Simulation summary

Q: What does PBE give for Nb₃V₂Ga₄Sn₂ (Pmmn, orthorhombic)?
A: The cell parameter a is 5.489 angstrom, the lattice parameter b is 8.377 angstrom and the c lattice constant is 8.572 angstrom.

Q: What does r2SCAN give for Mg2Zn3SSe4 (R3m)?
A: The cell parameter a is 4.033 angstrom, the c lattice constant is 49.77 angstrom, the D_calc is 4.211 g/cm^3, the average nearest-neighbor distance ⟨d_NN⟩ is 2.446 angstrom, the shortest Zn–neighbor distance in the first coordination shell is 2.333 angstrom and the longest Zn bond length in the first coordination shell is 2.470 angstrom.

Q: What does PBEsol give for Tl₄MnSnF₁₂ (R3̄m, rhombohedral)?
A: The cell parameter a is 6.030 angstrom, the c lattice constant is 29.51 angstrom, the D_calc is 6.534 g/cm^3, the average nearest-neighbor distance ⟨d_NN⟩ is 2.141 angstrom, the shortest F–neighbor distance in the first coordination shell is 1.822 angstrom and the longest F bond length in the first coordination shell is 1.980 angstrom.

Q: What does HSE06 give for tetragonal scheelite BiVO₄?
A: The cell parameter a is 5.110 angstrom, the c lattice constant is 11.63 angstrom, the D_calc is 7.083 g/cm^3, the average nearest-neighbor distance ⟨d_NN⟩ is 1.830 angstrom, the shortest O–neighbor distance in the first coordination shell is 1.710 angstrom and the longest O bond length in the first coordination shell is 1.710 angstrom.
Measurements on it find a = 5.147, c = 11.722 Å (tetragonal scheelite type). Measurements on BiVO4 (pucherite, Pbcn) find a density of 6.69 g/cm³.

Q: What does r2SCAN give for AlIn₂Sb₃ (Imm2, orthorhombic) ([100] axis strained uniaxially by +2%)?
A: The cell parameter a is 6.097 angstrom, the lattice parameter b is 35.49 angstrom, the c lattice constant is 6.059 angstrom, the D_calc is 6.301 g/cm^3, the average nearest-neighbor distance ⟨d_NN⟩ is 2.920 angstrom and the shortest Al–neighbor distance in the first coordination shell is 2.806 angstrom.

Task: estimate the HSE06 result for Cd2Hg2S3Se (Pm) (-0.75% biaxial strain in the (010) plane).
Answer: cell parameter a 5.930 angstrom, lattice parameter b 4.257 angstrom, c lattice constant 8.379 angstrom, D_calc 6.289 g/cm^3, average nearest-neighbor distance ⟨d_NN⟩ 2.565 angstrom and shortest Cd–neighbor distance in the first coordination shell 2.544 angstrom

Q: What does r2SCAN give for Rh₃NiAl₆ (Amm2, orthorhombic)?
A: The cell parameter a is 4.363 angstrom, the lattice parameter b is 4.362 angstrom, the c lattice constant is 14.12 angstrom, the D_calc is 6.539 g/cm^3, the average nearest-neighbor distance ⟨d_NN⟩ is 2.536 angstrom and the shortest Rh–neighbor distance in the first coordination shell is 2.508 angstrom.

Task: estimate the r2SCAN result for Mn₆B₂Si (Immm, orthorhombic) (-1.6% (100) biaxial strain).
Answer: cell parameter a 6.731 angstrom, lattice parameter b 6.650 angstrom, c lattice constant 7.380 angstrom, D_calc 7.627 g/cm^3, average nearest-neighbor distance ⟨d_NN⟩ 2.048 angstrom and shortest Mn–neighbor distance in the first coordination shell 2.021 angstrom

Task: estimate the r2SCAN result for Ti₆IrBi (Pm3̄, cubic) (P = 3 GPa).
Answer: cell parameter a 5.100 angstrom, D_calc 8.616 g/cm^3, average nearest-neighbor distance ⟨d_NN⟩ 2.505 angstrom, shortest Ir–neighbor distance in the first coordination shell 2.816 angstrom, longest Ir bond length in the first coordination shell 2.816 angstrom and volumetric strain -1.988 %

Q: What does HSE06+D3 give for C₁₀H₈N₂ (P2₁/c, monoclinic) (P = 1.5 GPa)?
A: The cell parameter a is 3.748 angstrom, the lattice parameter b is 9.060 angstrom, the c lattice constant is 11.10 angstrom, the D_calc is 1.376 g/cm^3, the average nearest-neighbor distance ⟨d_NN⟩ is 1.161 angstrom and the shortest N–neighbor distance in the first coordination shell is 1.168 angstrom.
Measurements on C10H8N2 (P21/c) find a = 3.975, b = 9.263, c = 11.591 Å (100 K, diffraction, on the paper's own axes).

Q: What does r2SCAN give for ScZr₅ (Cm, monoclinic) (P = 2 GPa)?
A: The cell parameter a is 11.62 angstrom, the lattice parameter b is 3.224 angstrom, the c lattice constant is 7.583 angstrom, the D_calc is 6.018 g/cm^3, the average nearest-neighbor distance ⟨d_NN⟩ is 3.140 angstrom and the shortest Sc–neighbor distance in the first coordination shell is 3.142 angstrom.

Task: estimate the r2SCAN result for PtSn4-type IrSn₄ (-1.2% (010) biaxial strain).
Answer: cell parameter a 6.274 angstrom, lattice parameter b 11.72 angstrom, c lattice constant 6.228 angstrom, D_calc 9.674 g/cm^3, average nearest-neighbor distance ⟨d_NN⟩ 2.751 angstrom and shortest Ir–neighbor distance in the first coordination shell 2.751 angstrom

Q: What does r2SCAN+rVV10 give for NiOF₃ (C2/m, monoclinic) ([010] axis strained uniaxially by -0.8%)?
A: The cell parameter a is 11.82 angstrom, the lattice parameter b is 2.976 angstrom, the c lattice constant is 7.110 angstrom, the D_calc is 3.621 g/cm^3, the average nearest-neighbor distance ⟨d_NN⟩ is 1.722 angstrom and the shortest F–neighbor distance in the first coordination shell is 1.764 angstrom.

Q: What does r2SCAN+D3(BJ) give for C10H12P2O4 (P-1) (at 2 GPa)?
A: The cell parameter a is 5.262 angstrom, the lattice parameter b is 5.790 angstrom, the D_calc is 1.666 g/cm^3, the average nearest-neighbor distance ⟨d_NN⟩ is 1.213 angstrom, the shortest P–neighbor distance in the first coordination shell is 1.410 angstrom and the longest P bond length in the first coordination shell is 1.412 angstrom.

Task: estimate the r2SCAN+D3(BJ) result for Bi₃S₄ (R3̄m, rhombohedral) (-0.8% (0001) biaxial strain).
Answer: cell parameter a 4.155 angstrom, c lattice constant 36.57 angstrom, D_calc 6.882 g/cm^3, average nearest-neighbor distance ⟨d_NN⟩ 2.774 angstrom, shortest Bi–neighbor distance in the first coordination shell 2.716 angstrom and longest Bi bond length in the first coordination shell 2.853 angstrom

Q: What does r2SCAN give for RhAu8 (I4/mmm) (-3% uniaxial strain along [001])?
A: The cell parameter a is 8.759 angstrom, the c lattice constant is 4.011 angstrom, the D_calc is 18.11 g/cm^3, the average nearest-neighbor distance ⟨d_NN⟩ is 2.858 angstrom, the shortest Rh–neighbor distance in the first coordination shell is 2.852 angstrom and the longest Rh bond length in the first coordination shell is 2.895 angstrom.

Q: What does r2SCAN give for ZrAgZn₂ (Fm3̄m, cubic)?
A: The cell parameter a is 6.430 angstrom, the D_calc is 8.242 g/cm^3 and the average nearest-neighbor distance ⟨d_NN⟩ is 2.784 angstrom.

Task: estimate the r2SCAN result for Sc₅SiTe₄ (I4/m, tetragonal).
Answer: cell parameter a 9.246 angstrom, c lattice constant 5.774 angstrom, D_calc 5.136 g/cm^3 and average nearest-neighbor distance ⟨d_NN⟩ 2.754 angstrom

Q: What does r2SCAN give for HfTiPt₃Ni₃ (Fmmm, orthorhombic) (P = 1.5 GPa)?
A: The cell parameter a is 7.555 angstrom, the lattice parameter b is 7.692 angstrom, the c lattice constant is 15.18 angstrom, the D_calc is 14.87 g/cm^3, the average nearest-neighbor distance ⟨d_NN⟩ is 2.630 angstrom and the shortest Ni–neighbor distance in the first coordination shell is 2.616 angstrom.

Task: estimate the r2SCAN+rVV10 result for Mo₂SSe₃ (Cm, monoclinic) (P = 1 GPa).
Answer: cell parameter a 11.75 angstrom, lattice parameter b 6.506 angstrom, c lattice constant 8.582 angstrom, D_calc 6.297 g/cm^3, average nearest-neighbor distance ⟨d_NN⟩ 2.478 angstrom and shortest Se–neighbor distance in the first coordination shell 2.487 angstrom

Q: What does r2SCAN give for Ba₂In₇Sn (P4̄m2, tetragonal)?
A: The cell parameter a is 5.081 angstrom, the c lattice constant is 11.87 angstrom, the D_calc is 6.485 g/cm^3, the average nearest-neighbor distance ⟨d_NN⟩ is 3.096 angstrom, the shortest Ba–neighbor distance in the first coordination shell is 3.862 angstrom and the longest Ba bond length in the first coordination shell is 3.910 angstrom.

Task: estimate the PBEsol result for Hf₂ZrPd₄Ge₂Si₂ (Immm, orthorhombic).
Answer: cell parameter a 3.960 angstrom, lattice parameter b 6.777 angstrom, c lattice constant 13.16 angstrom, D_calc 10.11 g/cm^3 and average nearest-neighbor distance ⟨d_NN⟩ 2.560 angstrom

Q: What does r2SCAN give for NiGe (C2/m) (+1% biaxial strain in the (001) plane)?
A: The cell parameter a is 11.80 angstrom, the lattice parameter b is 3.821 angstrom, the c lattice constant is 4.863 angstrom, the D_calc is 8.125 g/cm^3, the average nearest-neighbor distance ⟨d_NN⟩ is 2.409 angstrom and the shortest Ge–neighbor distance in the first coordination shell is 2.388 angstrom.

Task: estimate the PBEsol result for MnGa₄ (Im3̄m, cubic) (remark: not the ground state).
Answer: cell parameter a 5.511 angstrom, D_calc 6.622 g/cm^3, average nearest-neighbor distance ⟨d_NN⟩ 2.387 angstrom, shortest Mn–neighbor distance in the first coordination shell 2.387 angstrom and longest Mn bond length in the first coordination shell 2.387 angstrom
Experiment gives MnGa4 (Im-3m) a = 5.596 Å (cubic PtHg4 type, 300 K, powder X-ray diffraction).

Task: estimate the HSE06 result for Al₆Si₅ (R3̄c, rhombohedral) (P = 10 GPa).
Answer: cell parameter a 10.87 angstrom, c lattice constant 11.17 angstrom, D_calc 2.637 g/cm^3, average nearest-neighbor distance ⟨d_NN⟩ 2.378 angstrom, shortest Si–neighbor distance in the first coordination shell 2.317 angstrom and longest Si bond length in the first coordination shell 2.515 angstrom

Task: estimate the HSE06+D3 result for C₆H₄N₂O₄ (P2₁/c, monoclinic) (P = 4.5 GPa).
Answer: cell parameter a 5.373 angstrom, lattice parameter b 5.215 angstrom, c lattice constant 11.00 angstrom, D_calc 1.999 g/cm^3, average nearest-neighbor distance ⟨d_NN⟩ 1.168 angstrom and shortest O–neighbor distance in the first coordination shell 1.219 angstrom
In experiments on C6H4N2O4 (P21/c), a = 5.684 Å (single crystal, single-crystal diffraction, on the paper's own axes).

Task: estimate the r2SCAN result for TaRuCo2 (I4/mmm) (+1.6% biaxial strain in the (001) plane).
Answer: cell parameter a 3.766 angstrom, c lattice constant 7.306 angstrom, D_calc 12.82 g/cm^3, average nearest-neighbor distance ⟨d_NN⟩ 2.623 angstrom, shortest Ru–neighbor distance in the first coordination shell 2.623 angstrom and longest Ru bond length in the first coordination shell 2.663 angstrom

Task: estimate the PBEsol result for Rh₂CoPtAl₄ (R3̄m, rhombohedral) (-2% (0001) biaxial strain).
Answer: cell parameter a 4.106 angstrom, c lattice constant 20.88 angstrom, D_calc 9.280 g/cm^3, average nearest-neighbor distance ⟨d_NN⟩ 2.500 angstrom, shortest Al–neighbor distance in the first coordination shell 2.489 angstrom and longest Al bond length in the first coordination shell 3.070 angstrom

Task: estimate the r2SCAN+D3(BJ) result for C₁₀H₆Cl₂N₂S₂ (P1̄, triclinic) (P = 3 GPa).
Answer: cell parameter a 5.760 angstrom, lattice parameter b 6.850 angstrom, c lattice constant 12.22 angstrom, D_calc 2.042 g/cm^3, average nearest-neighbor distance ⟨d_NN⟩ 1.298 angstrom and shortest N–neighbor distance in the first coordination shell 1.294 angstrom

Task: estimate the HSE06 result for Zr4Pt4SnGeSi2 (Pm).
Answer: cell parameter a 7.562 angstrom, lattice parameter b 4.364 angstrom, c lattice constant 7.566 angstrom, D_calc 9.826 g/cm^3, average nearest-neighbor distance ⟨d_NN⟩ 2.628 angstrom and lattice angle β of the conventional cell 109.5 deg

Q: What does HSE06 give for Cs₄Se₂TeS₃ (P1, triclinic) (P1 configuration, 75% heteroatomic pairs)?
A: The cell parameter a is 6.997 angstrom, the lattice parameter b is 7.055 angstrom, the c lattice constant is 8.516 angstrom, the D_calc is 3.837 g/cm^3 and the average nearest-neighbor distance ⟨d_NN⟩ is 2.804 angstrom.

Task: estimate the r2SCAN result for VNi₂Si (P2₁/m, monoclinic) (P = 15 GPa).
Answer: cell parameter a 4.810 angstrom, lattice parameter b 3.681 angstrom, c lattice constant 5.052 angstrom, D_calc 7.571 g/cm^3, average nearest-neighbor distance ⟨d_NN⟩ 2.303 angstrom and shortest Ni–neighbor distance in the first coordination shell 2.222 angstrom